## KIO₃ (space group R3c, #161)
an optimally tuned hybrid (PBE-based, with a spin-orbit correction) results
theoretical energy difference ΔEg between the smallest direct and fundamental band gaps using the optimally tuned (OT) hybrid: 0.00 eV

## ordered BaTe₀.₅S₁.₅ (space group Pmc2₁, #26)
r2SCAN+rVV10 results
ΔHf: -1.59 eV atom⁻¹

## LiTbS2 (space group R-3m)
r2SCAN+rVV10 results
remark: 4f moments left out
net magnetization: 0.00 μB/atom

## Ta₃W₅Ni₄ (space group P4/mmm, #123)
r²SCAN results
volume per atom: 14.6 Å3/atom

## Sc₂GeF₈ (space group Cmm2, #35)
r2SCAN+rVV10 results
net magnetization: 0.00 μB/atom

## alpha-As2Te3 (space group C2/m)
HSE06 results
theoretical energy band gap: 0.76 eV
experimental value: band gap 1.0 eV (298 K)

## MgFe₂O₃ (space group C2, #5)
r2SCAN+U results
site magnetic moment (max.): 3.39 μB
net magnetization: 0.00 T
magnetic energy difference ΔE = E_other − EFM (lowest-energy other order): -32 meV per magnetic atom

## YbLuO₃ (space group R3c, #161)
r²SCAN results
ΔHf: -3.61 eV atom⁻¹

## KTaTe3 (space group P63/mmc)
r²SCAN results
net magnetization: 0.00 μB/atom

## LaCrO3 (space group Pnma)
a study of an altermagnet's splitting in HSE06 (with r2SCAN's k-mesh correction) results
remark: from a coarse k-mesh
mean AM spin splitting at the HSE06 level: 0.017 eV

## (N₂S₃)(AsF₆)₂ (space group P1, #1)
r2SCAN+D3 results
mass per unit volume: 3.12 g/cm³

## WOs₈Pd (space group Amm2, #38)
r²SCAN results
shear modulus μ: 221 GPa
Young's modulus (Y): 558 GPa

## GdPt₂ (space group P6₃/mmc, #194)
r²SCAN results
site magnetic moment (max.): 7.11 μB
net magnetization: 1.47 T
magnitude of the spin polarization at the Fermi level: 10 %
magnetic energy difference ΔE = E_other − EFM (lowest-energy other order): 5 meV per magnetic atom
experimental value: GdPt2 (Fd-3m): net moment 2.33 μB/atom (roughly, by magnetic measurements)

## EuFe₂As₂ (space group I4/mmm, #139)
r²SCAN results
site magnetic moment (max.): 6.83 μB
net magnetization: 0.00 T
magnitude of the spin polarization at the Fermi level: 0.0 %
magnetic energy difference ΔE = E_other − EFM (lowest-energy other order): -59.4 meV per magnetic atom
experimental value: ordered moment 6.8 μB (for Eu, in the orthorhombic phase that it takes on cooling); EuFe2As2 (Fmmm): saturation moment per atom 1.4 μB (in a saturating field, along c, 2 K, SQUID magnetometry)

## NaBe₂AlTe₄ (space group Pc, #7)
HSE06 results
theoretical energy band gap: 2.53 eV

## ordered Sr₀.₅Ca₀.₅Br₂ (space group P2/c, #13)
HSE06 results
theoretical energy band gap: 5.84 eV

## GdMg₅Cu₂ (space group Immm, #71)
PBE results
volume per atom: 21.2 Å3/atom

## CoC2N2H8(C2O4) (space group C2/m)
r2SCAN+rVV10 results
mass per unit volume: 2.14 g/cm³
energy of cohesion: 4.58 eV atom⁻¹

## K5TlP2S (space group Imm2)
HSE06, on r2SCAN+rVV10's cells results
rate of change of the HSE06 band gap with pressure: 148.3 meV per GPa

## Mn3Cu4Au2Al3 (space group P-3m1)
r²SCAN results
volume per atom: 14.1 Å3/atom

## Ba₂MnPt₃ (space group P6₃/mmc, #194)
r2SCAN+rVV10 results
site magnetic moment (max.): 4.19 μB
net magnetization: 0.00 T
magnitude of the spin polarization at the Fermi level: 0.0 %
magnetic energy difference ΔE = E_other − EFM (lowest-energy other order): -40 meV per magnetic atom

## UMgSn (space group P4/nmm, #129)
PBE results
net magnetization: 1.22 μB/atom

## Mn₂TlAsTe (space group Ama2, #40)
r2SCAN+rVV10 results
net magnetization: 0.00 μB/atom

## MgBe₂F₆ (space group I4̄2m, #121)
PBE results
mass per unit volume: 1.31 g/cm³
energy of cohesion: 5.07 eV atom⁻¹